{"formula": "monoclinic ZrTiGeSi3(1 0 0) surface", "sg": "C2", "case": "6.6 Å film", "xc": "r2SCAN meta-GGA", "electronic density of states near the Fermi level (within about 0.2 eV) [states/eV per atom]": 0.516}
{"formula": "tetragonal LaPt2GeSi(1 0 0) surface", "sg": "P4/nmm", "case": "6.5 Å film", "xc": "DFT (PBEsol)", "work function [eV]": 4.05}
{"formula": "hexagonal SiGe", "sg": "P-6m2", "case": "Ga substitutional on Si (next to 4 Si), 1 in 36", "xc": "GFN1-xTB (tight binding)", "theoretical E_gap (HOMO-LUMO) [eV]": 0.000}
{"formula": "monoclinic Sc4Se3Te3", "sg": "P2/m", "xc": "PBE+D3(BJ)", "average interlayer distance d [Å]": 9.609}
{"formula": "β-gallium nitride", "case": "In substitutional on Ga, 1 in 16", "xc": "PBE0@PBE", "theoretical widest DOS gap near the Fermi level E_F [eV]": 3.444, "theoretical E_gap (HOMO-LUMO) [eV]": 3.444, "expt.": "undoped GaN (zincblende, F-43m): band gap 3.3 eV (0 K)"}
{"formula": "orthorhombic Zn5S2SeTe2(0 1 0) surface", "sg": "Imm2", "case": "8.2 Å film", "xc": "DFT (PBE)", "EA [eV]": 3.75}
{"formula": "monoclinic InGaAlN3(1 0 0) surface", "sg": "P21", "case": "14.7 Å film", "xc": "DFT (PBEsol)", "EA [eV]": 4.12}
{"formula": "tetragonal MgHgSe2", "sg": "P-4m2", "xc": "DFT-LDA", "hole effective mass (harmonic mean over directions) [m0]": 0.141}
{"formula": "Ge2HfN4", "sg": "Cc", "case": "O substituting for N (site 4 of 4), 1 in 16", "xc": "r2SCAN+rVV10", "remark": "doubtful: it includes the strain energy of another functional's geometry", "ΔE_sub [eV]": -0.96}
{"formula": "monoclinic CrMo3FeCoB4", "sg": "Pm", "xc": "SevenNet-l3i5 (machine-learned potential)", "cell volume per atom [Å³/atom]": 10.1}
{"formula": "monoclinic HfTiO4 (hafnium titanate)", "sg": "P21/m", "case": "neutral Ti-site vacancy, 24-atom cell", "xc": "r2SCAN meta-GGA", "mean radial displacement of the defect's first coordination shell (positive outward) [Å]": -0.007, "maximum atomic displacement in the host lattice [Å]": 0.731}
{"formula": "Al4HfZrC5", "sg": "R3m", "case": "neutral Hf-on-Al antisite (site 2 of 4), 33-atom cell", "xc": "DFT (PBE)", "electronic density of states near the Fermi level (within about 0.4 eV) [states/eV per atom]": 0.114}
{"formula": "hexagonal Mo3CrN4(11-20) surface", "sg": "P-6m2", "case": "4.2 Å film", "xc": "DFT-LDA", "remark": "doubtful", "electronic density of states near the Fermi level (within about 0.2 eV) [states/eV per atom]": 0.480}
{"formula": "monoclinic SiC (silicon carbide)", "sg": "C2/m", "case": "(1 0 0) face, 10.0 Å film", "xc": "DFT (PBEsol)", "E_surf [J m⁻²]": 1.41, "expt.": "SiC (hexagonal, P63mc): mean surface energy 3 J/m²"}
{"formula": "Si3C2Ge", "sg": "C2221", "case": "(110) surface, 13.6 Å film", "xc": "PW91", "VBM depth below vacuum [eV]": 4.78}
{"formula": "monoclinic In2GaAlO6", "sg": "Cm", "xc": "DFT (PBE)", "remark": "doubtful", "hole effective mass (harmonic mean over directions) [m0]": 0.810}
{"formula": "trigonal SnGe2SeTe2", "sg": "P3m1", "xc": "DFT-LDA", "cell volume per atom [Å³/atom]": 25.5}
{"formula": "rhombohedral IrPt", "sg": "R-3m", "case": "neutral Ir-site vacancy, 32-atom cell, Pt-rich", "xc": "MACE-MPA-0 (machine-learned potential)", "E_form [eV]": 1.36}
{"formula": "cubic TiTaRu2(1 1 0) surface", "sg": "Fm-3m", "case": "4.4 Å film", "xc": "DFT (PBE)", "work function [eV]": 4.30}
{"formula": "tetragonal WSi2", "sg": "I4/mmm", "case": "neutral H interstitial, 27-atom cell, W-rich", "xc": "SevenNet-0 (machine-learned potential)", "E_form [eV]": 1.25}
{"formula": "monoclinic Mg3Zn2O5(1 0 0) surface", "sg": "C2/m", "case": "17.3 Å film", "xc": "DFT (PBEsol)", "EA [eV]": 3.94}
{"formula": "silver subfluoride (Ag2F)", "sg": "P-3m1", "case": "H substituting for F, 25% H", "xc": "rev-vdW-DF2", "remark": "doubtful", "electronic density of states near the Fermi level (within about 0.4 eV) [states/eV per atom]": 0.149}
{"formula": "orthorhombic Ti2TaVSi4", "sg": "Pmm2", "xc": "DFT (PBE)", "a-axis length [Å]": 3.522, "length of lattice vector b [Å]": 7.474, "lattice constant c [Å]": 4.436}
{"formula": "monoclinic TiS3 (titanium trisulfide)", "sg": "P21/m", "case": "neutral Ti-site vacancy, 32-atom cell, Ti-rich", "xc": "PET-MAD-S 1.6+D3(BJ) (machine-learned potential)", "E_form [eV]": 7.18}
{"formula": "NbSeSBr2", "sg": "P-1", "xc": "PBE+D3(BJ)", "remark": "without LO-TO splitting", "highest-frequency Γ mode without LO–TO splitting [1/cm]": 468}
{"formula": "rhombohedral SrCaSTe(11-20) surface", "sg": "R3m", "case": "6.6 Å film", "xc": "DFT (PBE)", "EA [eV]": 2.75}
{"formula": "AlRhTa2O8", "sg": "Imm2", "xc": "mBJ", "remark": "doubtful", "CBM effective mass [m0]": 0.78}
{"formula": "tetragonal Sr2ZrTiO6(1 0 0) surface", "sg": "I4/m", "case": "5.6 Å film", "xc": "DFT (PBE)", "remark": "doubtful: it includes the strain energy of another functional's geometry", "E_surf [J m⁻²]": 0.90}
{"formula": "trigonal MgGeN2 (magnesium germanium nitride)", "sg": "P3m1", "case": "Ga substitutional on Ge, 1 in 9", "xc": "r2SCAN meta-GGA", "theoretical widest DOS gap near the Fermi level E_F [eV]": 0.719, "theoretical E_gap (HOMO-LUMO) [eV]": 0.000, "expt.": "MgGeN2 (Pna21): band gap 4.28 eV (film, optical transmittance)"}
{"formula": "monoclinic SnSi2", "sg": "Cm", "case": "C substitutional on Sn (site 1 of 4), 12.5% C", "xc": "r2SCAN meta-GGA", "a-axis length [Å]": 17.44, "length of lattice vector b [Å]": 4.027, "lattice constant c [Å]": 8.077, "⟨d_NN⟩ (dopant site, 4-fold coordination) [Å]": 2.133, "change in average atomic volume [%]": -6.761}
{"formula": "rock-salt tin(II) telluride(0 0 1) surface", "case": "15.7 Å film", "xc": "DFT-LDA", "remark": "doubtful: it includes the strain energy of another functional's geometry", "E_surf [J m⁻²]": 0.32}
{"formula": "cubic Hf3InN4", "sg": "Pm-3m", "case": "neutral Hf-site vacancy, 32-atom cell, from the pure elements", "xc": "PET-OMat-S (machine-learned potential)", "E_form [eV]": 1.90}